| Formula | Space group | Functional | Remark | Result | experiment |
|---|---|---|---|---|---|
| tetragonal Hg₂CdZnS₄ | I4̄2m, tetragonal | HSE06 | - | calculated smallest direct band-gap energy E_g,dir 1.40 eV | - |
| trigonal YBiAsI₃ | P3, trigonal | HSE06 | - | calculated smallest direct band-gap energy E_g,dir 1.80 eV; calculated band gap with SOC 1.02 eV | - |
| Na7Cu2Ag2TlAs4 | Cm | HSE06 | - | calculated smallest direct band-gap energy E_g,dir 0.94 eV; calculated band gap with SOC 0.46 eV | - |
| In2SnS4 | Pnma | r²SCAN+rVV10 | - | calculated smallest direct band-gap energy E_g,dir 1.45 eV | - |
| K2Zn3H8 | P21/c | HSE06 | - | calculated smallest direct band-gap energy E_g,dir 4.70 eV | - |
| hexagonal HoZnPO | P6₃mc, hexagonal | HSE06 | 4f levels left out | calculated smallest direct band-gap energy E_g,dir 1.62 eV | - |
| monoclinic Ta₄O₉ | C2/c, monoclinic | HSE06 | - | calculated smallest direct band-gap energy E_g,dir 1.57 eV; crystal density 9.31 g/cc; E_hull (compound itself excluded from the hull) 40 meV/atom | - |
| cubic PuV₂O₇ | Pa3̄, cubic | HSE06 | - | calculated smallest direct band-gap energy E_g,dir 3.05 eV | - |
| triclinic Hg₅Cd₁₁P₃₂ | P1, triclinic | HSE06 | - | calculated smallest direct band-gap energy E_g,dir 2.23 eV; calculated band gap with SOC 2.05 eV | - |
| monoclinic Tl₄In₃AlS₈ | Cc, monoclinic | HSE06 | - | calculated smallest direct band-gap energy E_g,dir 2.58 eV | - |
| fluorite CeO₂ | - | HSE06 | - | calculated smallest direct band-gap energy E_g,dir 3.67 eV; calculated band gap with SOC 3.46 eV | smallest direct gap 3.37 eV (fluorite, powder, diffuse reflectance), band gap 3.2 eV (cubic) |
| PtGe2Te2I2Cl2 | P-3m1 | r²SCAN+D4 | - | calculated smallest direct band-gap energy E_g,dir 0.99 eV; calculated band gap with SOC 0.54 eV | - |
| KBa2IrO6 | P21/c | HSE06 | - | calculated smallest direct band-gap energy E_g,dir 1.21 eV | - |
| orthorhombic LuSeI | Pmmn, orthorhombic | HSE06 | - | calculated smallest direct band-gap energy E_g,dir 3.20 eV; crystal density 5.49 g/cc; E_hull (compound itself excluded from the hull) -15 meV/atom | - |
| tetragonal Li₂CdGeO₄ | I4̄2m, tetragonal | HSE06 | - | calculated smallest direct band-gap energy E_g,dir 4.09 eV | - |
| RbNa2Al3Ti6N12 | P-3m1 | HSE06 | - | calculated smallest direct band-gap energy E_g,dir 3.07 eV | - |